First-principles data

Calculations on tetragonal Ni3Co3Fe2 (space group P-4m2, tetragonal) (+0.5% biaxial strain in the (001) plane) with PET-OMat-S (machine-learned potential) yield a cell volume per atom of 11.0 Å3/atom.
With PBE, we obtain for pre-perovskite TiPbO3 (+1.5% biaxial strain in the (001) plane) a cell volume per atom of 15.6 Å3/atom. As measured, unstrained TiPbO3 (I4/m) has a volume of 14.65 Å³/atom (293 K, diffraction).
With PBE+D3(BJ), we obtain for trigonal MoTaS3Se (space group P3m1, trigonal) (+2% biaxial strain in the (0001) plane) a cell volume per atom of 19.3 Å3/atom.
With MACE-MPA-0 (machine-learned potential), we obtain for CaZrNi6Si4 (space group P6/mmm) a cell volume per atom of 13.6 Å3/atom.
Calculations on trigonal VRuCN (space group P3m1, trigonal) with PBEsol yield a cell volume per atom of 9.1 Å3/atom.
Calculations on monoclinic ordered Mg0.5Zn0.5O (space group C2/m, monoclinic) (+3% biaxial strain in the (001) plane) with PBEsol yield a cell volume per atom of 9.9 Å3/atom.
Calculations on rhombohedral ordered InSb0.8As0.2 (space group R3m, rhombohedral) (+1.5% uniaxial strain along [0001]) with PET-OMat-S (machine-learned potential) yield a cell volume per atom of 35.4 Å3/atom.
With LDA, we obtain for Ni6Ge2P (space group P-62m) (-1% biaxial strain in the (0001) plane) a cell volume per atom of 11.1 Å3/atom.
With MACE-MPA-0 (machine-learned potential), we obtain for tetragonal ordered Hf0.5Zr0.25Ti0.25O2 (space group P-42m, tetragonal) a cell volume per atom of 11.0 Å3/atom.
Calculations on trigonal NiPtRh2 (space group P3m1, trigonal) with PBEsol yield a cell volume per atom of 13.3 Å3/atom.
Calculations on Mg3Zn5O8 (space group Cm) with PET-MAD-S 1.6+D3(BJ) (machine-learned potential) yield a cell volume per atom of 11.7 Å3/atom.
Calculations on rhombohedral GeScSbS4 (space group R3m, rhombohedral) with rVV10 yield a cell volume per atom of 23.0 Å3/atom.
With PBE+D3(BJ), we obtain for cubic ordered In0.75Ga0.25P (space group P-43m, cubic) a cell volume per atom of 24.2 Å3/atom.
With PET-OMAD-S (machine-learned potential), we obtain for tetragonal ordered PbS0.5Se0.5 (space group P4/mmm, tetragonal) a cell volume per atom of 27.1 Å3/atom.
Calculations on epsilon-TiH2 (space group I4/mmm) with PBEsol yield a cell volume per atom of 7.0 Å3/atom. When it is measured, the volume is 7.25 Å³/atom (diffraction).
Calculations on orthorhombic Hf2ScKO6 (space group Amm2, orthorhombic) with PBEsol yield a cell volume per atom of 13.5 Å3/atom.
With vdW-DF-cx, we obtain for tetragonal AgLi4I5 (space group I4/mmm, tetragonal) a cell volume per atom of 26.5 Å3/atom.
Calculations on RbReO4 (space group I41/a) with PBE yield a cell volume per atom of 20.2 Å3/atom.
Calculations on Mo2Ti2S7Se (space group P3m1) with PBE+D3(BJ) yield a cell volume per atom of 18.1 Å3/atom.
With PBE, we obtain for rock-salt SrTe (space group Fm-3m) a cell volume per atom of 38.0 Å3/atom.
Calculations on TiNiGe2Si2 (space group C2) (at 10 GPa) with LDA yield a cell volume per atom of 12.8 Å3/atom.
Calculations on tetragonal Mn2La2O3Se2 (space group I4/mmm, tetragonal) (spins alternating (101) planes) with PBE yield a cell volume per atom of 18.0 Å3/atom.
Calculations on rock-salt CaO (at 9 GPa) with PBE+D3(BJ) yield a cell volume per atom of 12.9 Å3/atom. In the lab, CaO (Fm-3m) at ambient pressure shows a volume of 13.95 Å³/atom (298 K, diffraction).
Calculations on HgZnS2 (space group Cm) (-3% uniaxial strain along [010]) with Stillinger-Weber (force field) yield a cell volume per atom of 22.2 Å3/atom.